Calculated properties

GGA-PBEsol gives a (110)-oriented calcium dichloride surface in No. 225 (4.7 Å film) an ionization energy of 6.6 eV.
PET-OMat-S (machine-learned potential) gives LiNbO3-type lithium metatantalate a G_H of 85.34 GPa, a VRH Young's modulus of 208.3 GPa, an elastic constant C11 of 221.6 GPa, an elastic constant C12 of 49.40 GPa, an elastic constant C13 of 81.01 GPa and an elastic constant C33 of 263.6 GPa. In experiments on it, the shear modulus is 92.02 GPa (trigonal, 298 K, Hill average of single-crystal elastic constants), the Young's modulus is 200 GPa (approximate value), the C11 is 229.8 GPa (single crystal, 298 K, constant field), the C12 is 47 GPa (trigonal, single crystal, constant electric field), the C13 is 80 GPa (single crystal, 298 K, constant field) and the C33 is 275 GPa (single crystal, 298 K).
r2SCAN+rVV10 gives a (112̄0)-oriented chromium mononitride surface in No. 187 (6.7 Å film) (remark: doubtful: it includes the strain energy of another functional's geometry) a surface energy per unit area of 3.1 J/m².
GGA-PBEsol gives a neutral tin antisite on the silicon site (site 4 of 4) in C₅Si₄Sn in No. 160 (40-atom cell) an average outward movement of the atoms coordinating the defect site of 0.172 angstrom and a maximum atomic displacement in the host lattice of 0.204 angstrom.
GGA-PBE predicts that a (112̄0)-oriented F₆GeKRb surface in No. 156 (5.9 Å film) has an electron affinity χ of 2.0 eV.
GGA-PBEsol predicts that a (110)-oriented zinc-blende cadmium(II) oxide surface (5.5 Å film) has a calculated band gap of 0.8 eV. As measured, bulk CdO (Fm-3m) has a band gap of 0.8 eV.
r²SCAN gives the (010) surface of Ta2O5 in Pmmn (19.7 Å film) a calculated band gap of 1.5 eV. Experiment gives bulk Ta2O5 (phase not stated) a band gap of 4.2 eV (300 K).
rigid-ion Morse (force field) gives titanium orthosilicate in No. 65 an atomic volume of 9 Å³ per atom.
GGA-PBE predicts that NbTiS₄ (niobium titanium sulfide) in No. 31 has a formation enthalpy of -1.1 eV per atom.
LDA gives beta-TaNO in P21/c an atomic volume of 10 Å³ per atom. As measured, it has a volume of 10.66 Å³/atom (diffraction).
GGA-PBE predicts that a (001)-oriented antipolar orthorhombic hafnium dioxide surface (15.1 Å film) (remark: doubtful: it includes the strain energy of another functional's geometry) has a surface energy per unit area of 1.7 J/m².
GGA-PBEsol gives Zr₂VN₃ (zirconium vanadium nitride) in No. 164 (remark: doubtful) a unit-cell parameter a of 3.136 angstrom and a c-axis length of 7.526 angstrom.
HSE06@PBE gives a two-dimensional crystal of FeOCl-type zirconium nitride bromide (3 layers) an ionization energy of 7.0 eV.
LDA gives carbon-site nitrogen (next to 4 Sn) in C₄GeSi₃Sn₂ in No. 8 (1 in 12) a mean density of states in a window of roughly ±0.4 eV centred on E_F of 0.154 states/eV per atom.
GGA-PBEsol gives a (110)-oriented zinc-blende indium(III) phosphide surface in No. 216 (8.3 Å film) an average nearest-neighbor distance ⟨d_NN⟩ of 2.520 angstrom, a film thickness measured between the outermost atomic centers of 6.731 angstrom and a shortest interatomic distance of 2.509 angstrom.
GGA-PBEsol predicts that a neutral In vacancy in Al3In in I4/mmm (36-atom cell) has a mean density of states in a window of roughly ±0.4 eV centred on E_F of 0.461 states/eV per atom.
WC gives Ge substituting for Si in orthorhombic PtSi in Pnma (25% Ge) a mean density of states in a window of roughly ±0.4 eV centred on E_F of 0.246 states/eV per atom.
GGA-PBEsol predicts that CuAu-ordered AlInAs2 in P-4m2 has a Debye characteristic temperature from elastic data of 292.0 K.
SevenNet-0 (machine-learned potential) gives a (112̄0)-oriented SSeZn₂ surface in No. 160 (5.8 Å film) a surface energy per unit area of 0.4 J/m².
MACE-MPA-0 (machine-learned potential) gives a neutral missing oxygen atom (site 1 of 4) in BaSr₂Ti₃O₉ (barium strontium titanium oxide) in No. 123 (30-atom cell, from the pure elements) a formation energy of 5.0 eV.
rVV10 predicts that Ge₄N₈SiSn in No. 160 has an electron effective mass of 0.18 m0.
GGA-PBEsol predicts that strontium titanium oxide in No. 160 has an atomic volume of 12 Å³ per atom. Measurements on SrTiO3 (Pm-3m) find a volume of 11.85 Å³/atom (diffraction).
GGA-PBEsol predicts that Sc₂In₃AlN₆ (scandium indium aluminum nitride) in No. 12 has a B_0 of 199 GPa.
MS2 predicts that a (110)-oriented ZB gallium(III) arsenide surface (12.2 Å film) (remark: doubtful: it includes the strain energy of another functional's geometry) has a surface energy per unit area of 0.7 J/m². Experiment gives the (110) surface of GaAs (F-43m) a surface energy of 0.76 J/m² ((110) face, fracture surface energy).